Q: What does r2SCAN+D3(BJ)-ATM give for In₃AsSb₂ (Imm2) (+1.5% isotropic strain within the (001) plane)?
A: The volume per atom is 32.9 Å³ per atom.

Q: What does AM05 give for Na₆CTe (R3̄m)?
A: The volume per atom is 27.4 Å³ per atom.

Task: estimate the DFT-PBE result for TiNbMo₂N₄ (Cm).
Answer: volume per atom 10.3 Å³ per atom

Q: What does DFT (LDA) give for AsI₃ (P3̄1m)?
A: The volume per atom is 34.6 Å³ per atom.
In experiments on AsI3 (R-3), the volume is 40.19 Å³/atom (diffraction).

Q: What does DFT-PBE give for HfSiC₂ (R3m)?
A: The volume per atom is 13.4 Å³ per atom.

Task: estimate the DFT-PBE result for Cs₂Au₂I₃Cl₃ (Fmm2) (ε_[001] = -3.6%, uniaxial).
Answer: volume per atom 39.1 Å³ per atom

Task: estimate the PET-OMat-S (machine-learned potential) result for Ba2BiNbO6 (P4/mmm).
Answer: volume per atom 16.4 Å³ per atom

Q: What does optB88-vdW give for Cd₃HgZn₂S₆ (P3m1)?
A: The volume per atom is 24.3 Å³ per atom.

Q: What does Stillinger-Weber (force field) give for Hg2SeTe (P3m1)?
A: The volume per atom is 30.8 Å³ per atom.

Q: What does SevenNet-0 (machine-learned potential) give for ZrW₂MoN₄ (P2/m)?
A: The volume per atom is 10.6 Å³ per atom.

Task: estimate the r2SCAN+SOC result for LaIrGe (I4₁md).
Answer: volume per atom 22.7 Å³ per atom

Q: What does DFT-PBE give for TaNiAl₂ (I4̄m2) (ε_[001] = -1.5%, uniaxial)?
A: The volume per atom is 14.7 Å³ per atom.

Q: What does CHGNet 0.3.0 (machine-learned potential) give for Cu?
A: The volume per atom is 11.8 Å³ per atom.
As measured, Cu (Fm-3m) has a volume of 11.49 Å³/atom (180 K, diffraction).

Q: What does DFT-r2SCAN give for Pd?
A: The volume per atom is 15.0 Å³ per atom.
As measured, it has a volume of 14.71 Å³/atom (diffraction).

Q: What does CHGNet 0.3.0+D3(BJ) (machine-learned potential) give for BaSrHf2O6 (P4/mmm) (-1% uniaxial strain along [001])?
A: The volume per atom is 14.2 Å³ per atom.

Q: What does GFN1-xTB (tight binding) give for TiN (ε_[001] = -1.5%, uniaxial)?
A: The volume per atom is 9.1 Å³ per atom.
Experimentally, unstrained TiN (Fm-3m) has a volume of 9.51 Å³/atom (diffraction).

Task: estimate the DFT (LDA) result for VF₂ (P4₂/mnm).
Answer: volume per atom 11.6 Å³ per atom
In experiments on it, the volume is 12.44 Å³/atom (diffraction).

Task: estimate the DFT-PBE result for NbNiAl₂ (I4/mmm).
Answer: volume per atom 14.7 Å³ per atom

Q: What does DFT-PBEsol give for TiTa5C6 (P-3m1)?
A: The volume per atom is 10.8 Å³ per atom.

Task: estimate the PET-MAD-S 1.6 (machine-learned potential) result for ZrVSiGe (Pmm2) (at 5 GPa).
Answer: volume per atom 15.7 Å³ per atom

Task: estimate the revPBE result for Hf₄ZnSn (C2/m) (+3% isotropic strain within the (001) plane).
Answer: volume per atom 22.1 Å³ per atom

Q: What does PBE+D3(BJ) give for Cu2SnP2Cl2 (Fmm2) (+1.2% uniaxial strain along [001])?
A: The volume per atom is 20.7 Å³ per atom.

Q: What does DFT-PBEsol give for AgAl (R-3m) (+1.2% biaxial strain in the (0001) plane)?
A: The volume per atom is 16.5 Å³ per atom.

Task: estimate the PET-OMat-S (machine-learned potential) result for Si₃Ge₁₃ (P3m1).
Answer: volume per atom 23.1 Å³ per atom